DFT-PBEsol predicts that m-LaNbO4 ((001) in-plane biaxial strain of -1.5%) has a strain energy of 3.365 meV atom⁻¹ and an average of the two in-plane principal stresses (tension taken as positive) of -2.571 GPa.

DFT-PBEsol gives In4GaAlP6 (Cm) a d_min(P–first shell) of 2.391 Å and a first-shell P bond distance (max.) of 2.533 Å.

CHGNet 0.3.0 (machine-learned potential) gives V6O13 (C2/m) ((001) in-plane biaxial strain of -1.5%) a mean atomic volume of 11.9 A^3/atom. Measurements on unstrained V6O13 (C2/m) find a volume of 11.49 Å³/atom (diffraction).

MACE-MPA-0 (machine-learned potential) gives an ultrathin sheet of GeS (at the lattice parameters of GeSe) (remark: doubtful: it relaxed to a cell whose proportions differ from the given one's by over 8%) a softest optical mode frequency at q = 0 (negative if unstable) of 77.52 cm⁻¹.

PET-OMAD-S (machine-learned potential) predicts that LaZn2 (Imma) ((001) in-plane biaxial strain of +0.8%) (remark: doubtful: it relaxed to a cell whose proportions differ from the given one's by over 8%) has a strain energy of 0.887 meV atom⁻¹ and an average of the two in-plane principal stresses (tension taken as positive) of 0.867 GPa.

DFT-PBEsol gives B1 CrN (remark: not the ground state) a density of 6.560 g/cc, an average distance from each atom to its closest neighbor of 2.029 Å, an a-axis length of 4.058 Å and an average distance from the Cr site to its 6 nearest neighbors of 2.029 Å. Experiment gives it a density of 6.1 g/cm³ (NaCl type, X-ray density, X-ray powder diffraction) and a = 4.148 Å (rock salt (B1), powder, varies with formation temperature, X-ray diffraction).

RPBE gives wurtzite AlN (P63mc) a softest optical mode frequency at q = 0 (negative if unstable) of 238.8 cm⁻¹.

PET-OMat-S (machine-learned potential) predicts that Na3Bi (Fm-3m) has a softest optical mode frequency at q = 0 (negative if unstable) of 67.33 cm⁻¹.

DFT-PBEsol predicts that Li8S3O (Pm-3m) (+2.25% biaxial strain in the (001) plane) has an average electron effective mass of 0.46 mₑ.

MACE-MPA-0+D3(BJ) (machine-learned potential) predicts that ordered Ga0.5Al1.5O3 (R-3) (R-3-type order, 50% pairs of dissimilar atoms) has an energy relative to the ordered R3 structure of 3.477 meV atom⁻¹.

MACE-MPA-0 (machine-learned potential) predicts that ordered Ga0.375Al0.625N (Cm) ((001) in-plane biaxial strain of -1.5%) has a strain energy of 5.561 meV atom⁻¹ and an average of the two in-plane principal stresses (tension taken as positive) of -5.430 GPa.

MACE-MPA-0 (machine-learned potential) gives Ta2NbV3N6 (P-6) a mean atomic volume of 10.5 A^3/atom.

PET-OMAD-S+D3(BJ) (machine-learned potential) predicts that InTe (P6_3/mmc) has a formation energy from the elements of -0.20 eV/atom. Measurements on InTe (I4/mcm) find a formation enthalpy of -17.2 kcal/mol, or -0.373 eV/atom (298 K).

DFT-PBE gives ordered Sn0.5Ge0.5 (P6_3mc) (remark: doubtful) a mean density of states in a window of roughly ±0.2 eV centred on E_F of 0.035 states/eV per atom.

PET-OMAD-S (machine-learned potential) predicts that CaLaSn6 (P4/mmm) ((110) in-plane biaxial strain of +2%) has a mean atomic volume of 26.8 A^3/atom.

DFT (r2SCAN) predicts that Ca3ZrSn2O9 (Cmmm) has a density of 4.912 g/cc, an average distance from each atom to its closest neighbor of 2.140 Å, an a-axis length of 5.724 Å, a cell parameter along the b axis of 17.24 Å, a lattice constant c of 4.062 Å and an average distance from the Ca site to its 12 nearest neighbors of 2.871 Å.